Computed values

| Formula | Symmetry | expt. | Theory | Result |
|---|---|---|---|---|
| LaNiO2 | P4/mmm | - | MS2 | aggregate shear modulus 74.4 GPa; Young's modulus of a randomly oriented polycrystal 193 GPa; aggregate Poisson's ratio 0.300; C11 326 GPa; C12 144 GPa; C13 74.3 GPa |
| filled skutterudite PrFe4P12 | - | - | B3LYP | aggregate shear modulus 117 GPa; Young's modulus of a randomly oriented polycrystal 275 GPa; aggregate Poisson's ratio 0.172; C11 300 GPa; C12 59.7 GPa; C13 59.7 GPa |
| hafnium tin carbide MAX phase | - | Young's modulus 237 GPa (211 MAX phase) | PBEsol | aggregate shear modulus 93.1 GPa; Young's modulus of a randomly oriented polycrystal 231 GPa; aggregate Poisson's ratio 0.242; C11 261 GPa; C12 66.1 GPa; C13 109 GPa |
| cubic Laves phase LaAl2 | Fd-3m | C11 144 GPa | vdW-DF3-opt2 | aggregate shear modulus 46.2 GPa; Young's modulus of a randomly oriented polycrystal 114 GPa; aggregate Poisson's ratio 0.230; C11 143 GPa; C12 33.5 GPa; C13 33.5 GPa |
| InVO4 (indium orthovanadate) | #63 | - | RPBE | aggregate shear modulus 38.9 GPa; Young's modulus of a randomly oriented polycrystal 99.4 GPa; aggregate Poisson's ratio 0.276; C11 179 GPa; C12 56.9 GPa; C13 57.7 GPa |
| SrIn2As2 | #194 | - | PBE | aggregate shear modulus 28.0 GPa; Young's modulus of a randomly oriented polycrystal 69.1 GPa; aggregate Poisson's ratio 0.232; C11 81.9 GPa; C12 22.5 GPa; C13 24.2 GPa |
| rutile NiF2 | P42/mnm | shear modulus 45.2 GPa (single crystal, Voigt-Reuss-Hill average of measured single-crystal constants), Poisson's ratio 0.331 (rutile, 300 K, Hill average from single-crystal elastic constants, ultrasonic pulse), C11 145 GPa (300 K, ultrasonic pulse superposition), C12 110.4 GPa (300 K, ultrasonic pulse superposition), C13 90.9 GPa (300 K, ultrasonic pulse superposition) | PBE | aggregate shear modulus 40.5 GPa; Young's modulus of a randomly oriented polycrystal 108 GPa; aggregate Poisson's ratio 0.333; C11 131 GPa; C12 96.5 GPa; C13 82.7 GPa |
| Ni3Si (trinickel silicide) | #221 | Young's modulus 139.3 GPa | vdW-DF2 | aggregate shear modulus 76.1 GPa; Young's modulus of a randomly oriented polycrystal 198 GPa; aggregate Poisson's ratio 0.303; C11 242 GPa; C12 131 GPa; C13 131 GPa |
| tetragonal sodium tetrahydridoborate | #137 | - | B3LYP | aggregate shear modulus 8.56 GPa; Young's modulus of a randomly oriented polycrystal 22.2 GPa; aggregate Poisson's ratio 0.298 |
| scheelite-type BaMoO4 | I41/a | - | r2SCANh | aggregate shear modulus 26.3 GPa; Young's modulus of a randomly oriented polycrystal 69.5 GPa; aggregate Poisson's ratio 0.320; C11 99.6 GPa; C12 57.0 GPa; C13 45.7 GPa |
| rutile iron difluoride | #136 | C11 121.1 GPa (298 K), C12 92.75 GPa (298 K), C13 93 GPa (at 1.5 K) | vdW-DF2 | aggregate shear modulus 30.8 GPa; Young's modulus of a randomly oriented polycrystal 83.1 GPa; aggregate Poisson's ratio 0.351; C11 111 GPa; C12 85.6 GPa; C13 74.5 GPa |
| dhcp lanthanum metal | - | shear modulus 14.91 GPa (A3 (hexagonal)), Young's modulus 39.2 GPa (α), Poisson's ratio 0.28 (dhcp, 300 K) | RPBE | aggregate shear modulus 14.5 GPa; Young's modulus of a randomly oriented polycrystal 36.0 GPa; aggregate Poisson's ratio 0.243; C11 44.1 GPa; C12 16.1 GPa; C13 10.6 GPa |
| clinopyroxene calcium magnesium disilicate | - | shear modulus 67 GPa (Ca-pyroxene), Young's modulus 170 GPa (diopside, sintered bioceramic), Poisson's ratio 0.26 (diopside) | vdW-DF3-opt2 | aggregate shear modulus 70.5 GPa; Young's modulus of a randomly oriented polycrystal 175 GPa; aggregate Poisson's ratio 0.243; C11 212 GPa; C12 75.5 GPa; C13 59.3 GPa |
| CeVO4 | I41/amd | - | revPBE | aggregate shear modulus 37.6 GPa; Young's modulus of a randomly oriented polycrystal 98.1 GPa; aggregate Poisson's ratio 0.304; C11 148 GPa; C12 14.8 GPa; C13 54.8 GPa |
| γ-copper monoiodide | - | C11 45.1 GPa (sphalerite), C12 30.7 GPa (sphalerite) | rev-vdW-DF2 | aggregate shear modulus 14.1 GPa; Young's modulus of a randomly oriented polycrystal 38.0 GPa; aggregate Poisson's ratio 0.351; C11 53.3 GPa; C12 37.3 GPa; C13 37.3 GPa |
| cyanospinel dipotassium tetracyanozincate | - | - | r2SCANh | aggregate shear modulus 4.38 GPa; Young's modulus of a randomly oriented polycrystal 12.2 GPa; aggregate Poisson's ratio 0.392; C11 26.8 GPa; C12 14.9 GPa; C13 14.9 GPa |